First-principles data

Compound & Symmetry & Case & Functional & Result & expt. \\
\hline
BaN2Ti & #129 & - & GGA-PBEsol & computed lowest direct band-gap energy E$_{dir}$ 0.741 eV & - \\
Mg$_4$HfSnO$_8$ & F$\bar{4}$3m & - & revTPSS & computed lowest direct band-gap energy E$_{dir}$ 2.580 eV & - \\
RbAlPH & P6$_3$mc & under biaxial strain of +3% in the (0001) plane & B3LYP+SOC & computed lowest direct band-gap energy E$_{dir}$ 3.483 eV; strain energy per atom 12.82 meV atom⁻¹; mean in-plane normal stress in the tension-positive convention 2.907 GPa & - \\
Ag$_2$GeSe$_2$Te & Cmc2$_1$ & - & r²SCAN & computed lowest direct band-gap energy E$_{dir}$ 0.406 eV & - \\
Cu$_4$TiTe$_4$ & I$\bar{4}$2m & ε = +1.5% along [110], all other strain components zero & HISS+SOC & computed lowest direct band-gap energy E$_{dir}$ 1.881 eV & - \\
AlRhF$_6$ & R$\bar{3}$ & uniaxial strain ∥ [1$\bar{1}$00]: +3% & B3PW91 & computed lowest direct band-gap energy E$_{dir}$ 4.460 eV & - \\
RbMgSb & P4/nmm & at 0.5 GPa & DD-PBE0 & computed lowest direct band-gap energy E$_{dir}$ 1.907 eV & - \\
Te$_2$Se & P6$_3$mc & uniaxial strain ∥ [1$\bar{1}$00]: +3% & GW (G0W0@r2SCAN) & computed lowest direct band-gap energy E$_{dir}$ 0.750 eV & - \\
scandium oxysulfide (Sc$_2$O$_2$S) & P$\bar{3}$m1 & - & WC & computed lowest direct band-gap energy E$_{dir}$ 2.818 eV & - \\
Mg$_3$CdO$_4$ & Pmm2 & lattice parameters set to Mg$_3$ZnO$_4$ values & HSE & computed lowest direct band-gap energy E$_{dir}$ 4.091 eV & - \\
La4Ti3O12 & R-3 & +0.75% biaxial strain in the (0001) plane & HSE & computed lowest direct band-gap energy E$_{dir}$ 4.507 eV & unstrained La4Ti3O12 (R-3): band gap = 3.95 eV (powder, diffuse reflectance onset) \\
NaLi$_2$BiBr$_6$ & R$\bar{3}$ & under biaxial strain of +2.25% in the (0001) plane & HISS+SOC & computed lowest direct band-gap energy E$_{dir}$ 3.592 eV & - \\
Ge3Si4C7 & R3m & - & HSE & computed lowest direct band-gap energy E$_{dir}$ 4.250 eV; m$_h$* (harmonic average over directions) 0.552 m₀; Hill shear modulus 183.3 GPa; Young's modulus E in the Hill approximation 429.1 GPa; single-crystal elastic constant C11 483.1 GPa; single-crystal elastic constant C12 109.6 GPa & - \\
Mg$_2$HgZn$_5$S$_8$ & P3m1 & - & GW (G0W0@PBEsol) & computed lowest direct band-gap energy E$_{dir}$ 2.018 eV & - \\
MgAl2O4 spinel & Fd-3m & -1% uniaxial strain along [110] & mTASK & computed lowest direct band-gap energy E$_{dir}$ 8.324 eV & - \\
MgHgZn$_2$S$_4$ & R3m & under biaxial strain of +2.4% in the (0001) plane & DD-RSH-CAM & computed lowest direct band-gap energy E$_{dir}$ 2.436 eV & - \\
Sr$_2$Sc$_2$O$_5$ & C2/m & pressure: 2.5 GPa & evGW0@r2SCAN & computed lowest direct band-gap energy E$_{dir}$ 5.712 eV & - \\
HgCd$_4$Se$_5$ & I$\bar{4}$ & - & HSEsol & computed lowest direct band-gap energy E$_{dir}$ 0.996 eV & - \\
GaAlN$_2$ & R$\bar{3}$m & - & GGA-PBEsol & computed lowest direct band-gap energy E$_{dir}$ 2.483 eV & - \\
γ-germanium nitride & Fd$\bar{3}$m & uniaxial strain ∥ [001]: +2% & HSE & computed lowest direct band-gap energy E$_{dir}$ 3.335 eV; strain energy per atom 3.754 meV atom⁻¹; uniaxial stress (+ tensile, − compressive) 6.120 GPa & - \\
MgTiSe$_3$ & R$\bar{3}$ & lattice parameters set to MgSiSe$_3$ values & HSE & computed lowest direct band-gap energy E$_{dir}$ 1.487 eV & - \\
K$_3$Cu$_3$P$_2$ & R$\bar{3}$m & - & DD-PBE0 & computed lowest direct band-gap energy E$_{dir}$ 2.191 eV & - \\
Cs$_4$Cu$_4$Te$_3$Se & Cm & uniaxial strain ∥ [100]: -4.5% & DD-r2SCANH & computed lowest direct band-gap energy E$_{dir}$ 3.334 eV & - \\
Sc$_3$In$_2$GaN$_6$ & P3m1 & +1.12% shear deformation between [1$\bar{1}$00] and [0001] & evGW@r2SCAN & computed lowest direct band-gap energy E$_{dir}$ 2.336 eV & - \\
Rb2TaSBr5 & I4mm & - & HSE & computed lowest direct band-gap energy E$_{dir}$ 2.881 eV & - \\
Ag$_2$HgSiSe$_2$Te$_2$ & Fmm2 & - & HISS & computed lowest direct band-gap energy E$_{dir}$ 1.058 eV & - \\
ZnCdI$_4$ & P222$_1$ & lattice parameters set to ZnCdAt$_4$ values & OFR2 & computed lowest direct band-gap energy E$_{dir}$ 2.804 eV & - \\
Hf$_3$PbO$_8$ & P$\bar{4}$3m & - & r2SCANh & computed lowest direct band-gap energy E$_{dir}$ 3.681 eV & - \\
K$_3$In$_2$Br$_5$ & I4/mmm & - & r²SCAN & computed lowest direct band-gap energy E$_{dir}$ 2.067 eV & - \\
tantalum pentoxide (Ta$_2$O$_5$) & Cmmm & - & GGA-PBEsol & computed lowest direct band-gap energy E$_{dir}$ 2.778 eV & Ta2O5 (Amm2): band gap = 4.0 eV (powder, diffuse reflectance) \\
CdZn5S5Se & P3m1 & - & r²SCAN & computed lowest direct band-gap energy E$_{dir}$ 1.796 eV & - \\
ScSbO4 & Cmmm & - & HSEsol & computed lowest direct band-gap energy E$_{dir}$ 3.268 eV & - \\